Q: What does MACE-MPA-0 (machine-learned potential) give for intermetallic Ta3Nb2Rh (space group P4/mmm)?
A: The volume is 17.6 A^3/atom.

Task: estimate the r2SCAN result for ordered Y2Si0.5Ge0.5Te (space group P2/m).
Answer: volume 27.7 A^3/atom

Task: estimate the PBEsol result for tin lead oxide (Sn3PbO8) (space group Pm) (-1% biaxial strain in the (001) plane).
Answer: volume 12.0 A^3/atom

Task: estimate the r2SCAN+rVV10 result for Hf4CP (space group I4_1md).
Answer: volume 18.5 A^3/atom

Task: estimate the PET-OMAD-S (machine-learned potential) result for Nb3Mo3SiGe (space group R3).
Answer: volume 15.5 A^3/atom

Task: estimate the PBEsol result for intermetallic Ti3Mo (space group I4/mmm).
Answer: volume 16.0 A^3/atom

Q: What does MACE-MPA-0 (machine-learned potential) give for intermetallic MnPt5 (space group Cmmm)?
A: The volume is 15.3 A^3/atom.

Experimentally, C28H16N2 (C2/c) at ambient pressure has a volume of 10.38 Å³/atom (190 K, diffraction).
Q: What does MACE-MPA-0+D3(BJ) (machine-learned potential) give for C28H16N2 (space group C2/c) (at 6 GPa) (remark: doubtful: it relaxed to a cell whose proportions differ from the given one's by over 8%)?
A: The volume is 8.5 A^3/atom.